Simulation summary

According to LDA, BSi₂P (No. 122) has a V/N of 15 Å³/atom. At the HSEsol level, NaScTe2 (P63/mmc) shows a computed bandgap energy of 1.3 eV. In experiments on NaScTe2 (R-3m), the band gap is 1.2 eV (powder, optical absorption). At the vdW-DF level, TaW₄Ru (No. 35) (remark: doubtful: it includes the strain energy of another functional's geometry) shows a heat of formation of 0.0 eV/atom. At the HSE06 level, rock-salt chromium monocarbide (-0.8% (110) biaxial strain) shows a magnetic moment per atom of 1.0 Bohr magnetons per atom. At the PBEsol level, CoPdAgIn (No. 47) (strained +3% in shear between [001] and [010]) (remark: doubtful: it relaxed to a cell whose proportions differ from the given one's by over 8%) shows a magnetic moment per atom of 0.3 Bohr magnetons per atom. According to optPBE-vdW, Sr₂MnO₃ (No. 71) has an electronic DOS in a window of about ±0.2 eV centered on the Fermi energy of 0.166 states/eV per atom, a spin polarization P close to the Fermi level of -18.45 % and a maximum atom-resolved spin moment of 3.212 μB. At the SevenNet-0 (machine-learned potential) level, BaYB₂O₆ (No. 148) shows a C44 of 20.19 GPa, a Poisson's ratio (Hill) of 0.344, a polycrystalline P-wave velocity of 4.948 km s⁻¹, a polycrystalline shear wave velocity of 2.416 km s⁻¹ and an elastic-constant Debye temperature TD of 328.8 K. According to r²SCAN, Hf₃Ir₆Zn₂Ga (No. 71) has a crystal density of 16.87 g/cc, a ⟨dNN⟩ of 2.717 Å, an a-axis length of 4.288 Å, a b-axis lattice constant of 6.739 Å, a unit-cell parameter c of 12.87 Å and an average Ir-site bond length (8 nearest neighbors) of 2.727 Å.